Simulation summary

BN (No. 42), +3% shear strain between [100] and [010] by HSE06 hybrid DFT -> calculated band-gap energy 4.61 eV [observed: unstrained BN (phase not stated): band gap = 6.4 eV (300 K, indirect)]
CdI2-type S₂Si, +4.5% shear strain between [0001] and [11-20] by rev-vdW-DF2 -> calculated band-gap energy 1.28 eV
Mg2GdCu (I4/mmm) by LDA+U -> calculated band-gap energy 0.00 eV
C₄H₁₀F₄GeS₂ (No. 14) by HSE06+D3 -> calculated band-gap energy 5.94 eV
Mo6Pt7 (R-3m) by HISS -> calculated band-gap energy 0.00 eV
Cl₂Xe (No. 139) by HSE06+D3 (remark: doubtful: two programs disagree under rVV10) -> calculated band-gap energy 4.70 eV
iron gallium oxide (Fe₂Ga₂O₅) (No. 164), no spin by HSE06 hybrid DFT -> calculated band-gap energy 0.00 eV
Cl₅Ge₂H (No. 14) by r2SCAN meta-GGA -> calculated band-gap energy 4.28 eV
potassium nitride (KN₃) (No. 166) by HSE06 hybrid DFT -> calculated band-gap energy 5.47 eV
iridium lead boride (Ir₂PbB₂) (No. 139) by r2SCAN meta-GGA -> calculated band-gap energy 0.00 eV
MoNbPt₂Si₆W (No. 1) by DFT (PBEsol) -> calculated band-gap energy 0.00 eV
cadmium manganese sulfide (CdMnS₂) (No. 8) by SCAN -> calculated band-gap energy 1.83 eV [observed: Mn0.5Cd0.5S (alloy): optical gap = 2.24 eV (powder, direct-gap plot, (αhν)^2, diffuse reflectance Tauc plot)]
magnesium lanthanum nitride (MgLa₃N) (No. 47) by r²SCAN+SOC -> calculated band-gap energy 0.00 eV
Ni-Cu-Ga compound Ni₂CuGa (No. 123), on the lattice of Ni2CuSn by TPSS -> calculated band-gap energy 0.00 eV
CaPb3Ge2O8 (C2), +1% uniaxial strain along [010] by HSE06 hybrid DFT -> calculated band-gap energy 4.01 eV
BBe₂HO₃ (No. 167), +1.5% biaxial strain in the (0001) plane by HSE06 hybrid DFT -> calculated band-gap energy 7.63 eV
CCdFKO₃ (No. 187), at 1.5 GPa by r2SCAN meta-GGA -> calculated band-gap energy 2.73 eV [observed: CCdFKO3 (P-6m2) at ambient pressure: optical gap = 5.46 eV (powder, UV-vis diffuse reflectance)]
W-Au compound WAu₂ (No. 191) by r2SCAN meta-GGA -> calculated band-gap energy 0.00 eV
In2Al2PAs3 (Cmm2), -3% biaxial strain in the (001) plane by mBEEF -> calculated band-gap energy 1.46 eV
Cd2WMoN4 (P-6m2) by PBEsol+DMFT -> calculated band-gap energy 0.00 eV
BrI₅Zr₂ (No. 38) by HSE06+D3(BJ) -> calculated band-gap energy 0.63 eV
iron boride (Fe₄B₃) (No. 15), +1.5% shear strain between [001] and [010] by DFT-LDA -> calculated band-gap energy 0.00 eV
C₄MoSiW₂ (No. 156), -3% biaxial strain in the (0001) plane by r2SCAN meta-GGA -> calculated band-gap energy 0.00 eV
Rh₄S₃Sb₄Se (No. 146) by HSE06 hybrid DFT -> calculated band-gap energy 1.44 eV
Ba-Mg-In-Ga compound Ba₃Mg₃In₂Ga (No. 189), +3% biaxial strain in the (11-20) plane by AM05 -> calculated band-gap energy 0.00 eV
cesium potassium copper carbide (CsKCu₂C₄) (No. 123), +1% biaxial strain in the (001) plane by HSEsol -> calculated band-gap energy 3.03 eV
GeHgS₂ (No. 156) by DFT (PBEsol) -> calculated band-gap energy 0.00 eV
SiBi4Te7 (P-3m1) by HSE06 hybrid DFT -> calculated band-gap energy 0.92 eV
Ti2AlC MAX phase (P63/mmc), +4.5% biaxial strain in the (10-10) plane, other dimensions held by r²SCAN+rVV10 -> calculated band-gap energy 0.00 eV [observed: unstrained Ti2AlC (MAX phase, P63/mmc): band gap = 0 eV (a metal, no gap)]
magnesium cadmium selenide (MgCdSe₂) (No. 38), +1% biaxial strain in the (100) plane, other dimensions held by SCAN -> calculated band-gap energy 1.75 eV
AsAuSb (No. 198), at 1 GPa by TPSS -> calculated band-gap energy 0.00 eV
Rb2MgH4 (I4/mmm) by HSE06 hybrid DFT -> calculated band-gap energy 4.36 eV